Simulation summary

AgCuAl2Te4 (space group I-4), electrons as charge carriers by r2SCAN+SOC -> thermopower S with 1e+18 carriers/cm³ at 900 K -536 μV/K, thermopower S with 1e+19 carriers/cm³ at 900 K -352 μV/K, thermopower S with 1e+20 carriers/cm³ at 900 K -220 μV/K, thermopower S with 1e+21 carriers/cm³ at 900 K -126 μV/K
CsRb2Au3Sb2 (space group R-3m) by r2SCAN+rVV10 -> mean Cs on-site force constant 18 N/m, mean Rb on-site force constant 30 N/m, mean Au on-site force constant 72 N/m, mean Sb on-site force constant 121 N/m
C10H14B2Cl4MnN2O4 (space group P-1) by r2SCAN+rVV10 -> centroid of the Cl-projected phonon DOS 152 1/cm
orthorhombic LaS2, mobile holes (h⁺) by HSE06+SOC -> maximum power factor per unit relaxation time (PF/τ) at 300 K 14 ×10¹⁰ W/(m K² s), maximum power factor per unit relaxation time (PF/τ) at 600 K 29 ×10¹⁰ W/(m K² s), maximum power factor per unit relaxation time (PF/τ) at 900 K 41 ×10¹⁰ W/(m K² s)
Ba2SiTe2S2 (space group P2_1/m), at a temperature of 600 K by r2SCAN+rVV10 -> phonon frequency below which 50% of the heat is carried 31 1/cm, phonon frequency below which 90% of the heat is carried 70 1/cm
InAlSb2 (space group P-4m2), electrons by r2SCAN+SOC (remark: The undoped crystal's own electrons and holes change the coefficient by 10 μV/K or more up to 10¹⁸ per cm³ at 900 K, and the second set's often at heavier doping and lower temperature too. Those values hang on the gap, and on giving electrons and holes the same relaxation time. r2SCAN usually makes a gap too narrow. HSE06 gives these bands a gap of 1.02 eV) -> thermopower S with 1e+18 carriers/cm³ at 600 K -476 μV/K, thermopower S with 1e+19 carriers/cm³ at 600 K -288 μV/K, thermopower S with 1e+20 carriers/cm³ at 600 K -143 μV/K, thermopower S with 1e+21 carriers/cm³ at 600 K -73 μV/K
Tl2CS3 (space group C2/c), electrons as charge carriers by HSE06+SOC -> maximum power factor per unit relaxation time (PF/τ) at 300 K 13 ×10¹⁰ W/(m K² s), maximum power factor per unit relaxation time (PF/τ) at 600 K 29 ×10¹⁰ W/(m K² s), maximum power factor per unit relaxation time (PF/τ) at 900 K 37 ×10¹⁰ W/(m K² s)
cubic double perovskite Ba2YBiO6 by r2SCAN -> average electronic permittivity εel 4.31
Pb3Zr2TiO9 (space group Cm) by r2SCAN -> powder SHG coefficient 7.27 pm/V, maximum second-order NLO coefficient d for co-polarized fundamental and SH waves 10.6 pm/V, Miller coefficient 0.069 pm/V
SrCa8Sb6 (space group R-3), electrons as charge carriers by HSE06+SOC -> thermopower S with 1e+18 carriers/cm³ at 300 K -531 μV/K, thermopower S with 1e+19 carriers/cm³ at 300 K -335 μV/K, thermopower S with 1e+20 carriers/cm³ at 300 K -161 μV/K, thermopower S with 1e+21 carriers/cm³ at 300 K -44 μV/K
GaAlO3 (space group R32) by r2SCAN -> fixed-lattice dE_CBM/dT at 300 K -0.26 meV/K, conduction band edge shift due to zero-point motion in a fixed cell -212 meV, CBM renormalization at 300 K without thermal expansion -247 meV
K2FeF5 (space group C2/m) by r2SCAN+U -> dω_max/dP 8.1 cm-1/GPa, mode Grüneisen parameter γ of the highest optical phonon 0.57, minimum mode Grüneisen parameter for frequencies at or above 50 cm-1 -0.9, modulus of volume elasticity 39 GPa
CaBi2 (space group Cmcm) by PBEsol+SOC -> ħΩ_p 3.3 eV, root-mean-square Fermi velocity 0.56 ×10⁶ m/s, N_↑(EF) + N_↓(EF) 0.40 per eV per atom, dimensionless electron–phonon coupling (EPC) strength λ 0.54, transport e-ph coupling strength (λtr) 0.57, phonon energy at which the cumulative transport electron-phonon coupling reaches half its total 7.6 meV; vs measured: electron–phonon coupling constant = 0.59 (orthorhombic ZrSi2 type, single crystal, by McMillan's formula, specific heat with McMillan formula)
Sr2GaGeN (space group P2_1/m), electrons as charge carriers by HSE06+SOC -> thermopower S with 1e+18 carriers/cm³ at 600 K -224 μV/K, thermopower S with 1e+19 carriers/cm³ at 600 K -408 μV/K, thermopower S with 1e+20 carriers/cm³ at 600 K -222 μV/K, thermopower S with 1e+21 carriers/cm³ at 600 K -70 μV/K
NiAs-type RhBi (space group P6_3/mmc) by PBEsol+SOC -> bulk resistivity at room temperature 32.0 uOhm cm
YCo(CN)6 (space group P63/mmc) by r2SCAN -> rms displacement of Y along c at 298 K 0.085 angstrom, rms thermal displacement of Y atoms normal to the c axis at 298 K 0.088 angstrom, rms displacement of Co along c at 298 K 0.081 angstrom, rms thermal displacement of Co atoms normal to the c axis at 298 K 0.090 angstrom, rms displacement of C along c at 298 K 0.113 angstrom, rms thermal displacement of C atoms normal to the c axis at 298 K 0.129 angstrom